{"compound": "barium metagermanate", "space_group": "Amm2, #38", "method": "HSE06@PBE", "calculated minimum direct energy gap [eV]": 2.820}
{"compound": "Cu2CoVF7", "space_group": "Imma, #74", "method": "PBE+U", "a-axis lattice constant [Å]": 7.573, "b-axis length [Å]": 10.67, "unit-cell parameter c [Å]": 7.101}
{"compound": "InGaSTe", "space_group": "Pmn21, #31", "system": "-3% [100] uniaxial strain", "method": "PBEsol", "a-axis lattice constant [Å]": 3.954, "b-axis length [Å]": 10.63, "unit-cell parameter c [Å]": 4.742, "calculated density [g/cm³]": 5.736, "average nearest-neighbour interatomic distance [Å]": 2.591, "minimum first-shell coordination distance d_min of Te [Å]": 2.666}
{"compound": "MgZn4S4Se", "space_group": "R3m", "method": "PBEsol", "lowest zone-center optical phonon frequency (negative if imaginary) [1/cm]": 38.00}
{"compound": "Ba2BiTaO6", "space_group": "R-3, #148", "system": "+2% (0001) biaxial strain, out-of-plane dimension fixed", "method": "PBEsol", "electron band mass [m0]": 0.48}
{"compound": "Co3NiC2", "space_group": "Pm, #6", "system": "biaxial ε_∥ = -2.4%, (001) plane", "method": "SevenNet-0 (machine-learned potential)", "E_strain [meV/atom]": 7.027, "direction-averaged in-plane stress σ_ip (positive for tension) [GPa]": -4.899}
{"compound": "scandium(III) oxide", "space_group": "R-3c, #167", "system": "-2% [1-100] uniaxial strain", "experiment": "unstrained Sc2O3 (Ia-3): highest zone-centre phonon 669 cm⁻¹ (powder, Raman)", "method": "PET-OMat-S (machine-learned potential)", "remark": "without LO-TO splitting", "ω_max(Γ) [1/cm]": 631}
{"compound": "Ni4GeSi", "space_group": "P-6, #174", "system": "lattice fixed to that of Pd4GeSi", "method": "PBEsol", "N(E) within ~0.4 eV of E_F [states/eV per atom]": 0.480}
{"compound": "W2PtNi", "space_group": "Pmmm, #47", "system": "biaxial ε_∥ = +1.5%, (001) plane", "method": "EAM (force field)", "E_strain [meV/atom]": 5.219, "direction-averaged in-plane stress σ_ip (positive for tension) [GPa]": 3.585}
{"compound": "VTa3Si4", "space_group": "Pmm2, #25", "method": "PET-OMAD-S (machine-learned potential)", "bulk modulus B [GPa]": 184}
{"compound": "alpha-PbO2-type titania", "system": "biaxial ε_∥ = +1.5%, (010) plane", "experiment": "unstrained TiO2 (P42/mnm): volume 10.41 Å³/atom (diffraction)", "method": "vdW-DF-cx", "V/N [Å³ per atom]": 10}
{"compound": "CaOsO2Se", "space_group": "P4/mmm, #123", "system": "pressure: 9 GPa", "method": "PBE", "a-axis lattice constant [Å]": 3.859, "unit-cell parameter c [Å]": 5.210, "calculated density [g/cm³]": 7.303, "average nearest-neighbour interatomic distance [Å]": 2.225, "minimum first-shell coordination distance d_min of Ca [Å]": 2.729, "distance from calcium to the furthest atom in its first coordination sphere [Å]": 2.729}